formula  symmetry  observed  theory  remark  result
CoAlSb2Se6  Pmn21  -  HSE  -  calculated VBM–CBM gap 1.25 eV
Al2(BO3)F3  R32  -  HSE  -  V/N 9.5 Å³/atom
CoTiAs  Pnma  -  r²SCAN  -  volumetric mass density 7.57 g/cm^3; cohesive energy per atom 4.86 eV per atom; total density of states (TDOS) at EF 0.19 per eV per atom
Pt₂KSe₃  R3̄m  -  GGA-PBE  -  V/N 26.9 Å³/atom
SrSn2As2  R-3m  -  r²SCAN  -  volumetric mass density 5.63 g/cm^3; energy relative to competing phases -26 meV atom⁻¹; cohesive energy per atom 3.44 eV per atom; total density of states (TDOS) at EF 0.01 per eV per atom
Sn₂PtFe  P3̄m1  -  GGA-PBE  -  largest atomic magnetic moment 2.25 μ_B; Js 0.00 T; absolute spin polarisation at the Fermi level 0.0 %; magnetic energy difference ΔE = E_other − EFM (lowest-energy other order) -44 meV per magnetic atom
RuTiSr₂O₆  P4/mbm  -  r²SCAN  the magnetic order is undecided  largest atomic magnetic moment 1.13 μ_B; Js 0.19 T; absolute spin polarisation at the Fermi level 100 %; magnetic energy difference ΔE = E_other − EFM (lowest-energy other order) 0.0 meV per magnetic atom
TaSrO₂N  Ima2  -  G0W0 from r2SCAN (with r2SCAN's spin-orbit coupling added)  -  calculated minimum direct band gap (G0W0+SOC) 2.68 eV; calculated minimum direct gap minus fundamental gap from G0W0 with spin-orbit coupling 0.00 eV
Zn₂Sr₂NaN₃  I4/mmm  -  r²SCAN  -  bulk modulus 67 GPa
BaSbO₂Cl  Cmcm  -  r2SCAN+rVV10  -  E_form -2.39 eV per atom
AlCaLiF₆  P312  AlCaLiF6 (P-31c): optical gap 11.07 eV (VUV absorption edge at 112 nm)  HSE  -  calculated smallest direct gap 10.33 eV
Y₃Si₂O₈Cl  Pnma  volume 13.45 Å³/atom (diffraction)  r²SCAN  -  V/N 13.4 Å³/atom
MgPbO₃  R3̄  -  r²SCAN  -  volumetric mass density 7.61 g/cm^3; energy relative to competing phases 20 meV atom⁻¹; cohesive energy per atom 4.38 eV per atom
Bi₂TlMg₂Na  P4mm  -  r2SCAN+rVV10  -  V/N 29.7 Å³/atom
NiLiPO₄  Cmcm  -  r2SCAN+U  -  volumetric mass density 3.99 g/cm^3; energy relative to competing phases -28 meV atom⁻¹
LiLuO2  I41/amd  -  r²SCAN  -  V/N 11.9 Å³/atom
PdSrPF  P4/nmm  -  GGA-PBE  -  magnetic moment per atom 0.00 μB/atom
HoScO2Br2  P4mm  -  r2SCAN+rVV10  -  E_form -3.16 eV per atom
SnZnBaAs₂  P3̄m1  -  r²SCAN  -  volumetric mass density 5.59 g/cm^3; energy relative to competing phases 45 meV atom⁻¹; cohesive energy per atom 3.20 eV per atom
LiZnGe  P-6m2  -  GGA-PBE  -  magnetic moment per atom 0.00 μB/atom
SnNaN  P6₃mc  -  HSE  -  calculated VBM–CBM gap 1.73 eV
MgScCsSb₂  I4̄m2  -  r²SCAN  -  calculated VBM–CBM gap 1.26 eV
SrZnF4  I41/a  volume 14.42 Å³/atom (diffraction)  r2SCAN0  -  V/N 14.2 Å³/atom
CoSr₃O₄Cl  P4mm  -  r2SCAN+U  -  volumetric mass density 4.46 g/cm^3; energy relative to competing phases 59 meV atom⁻¹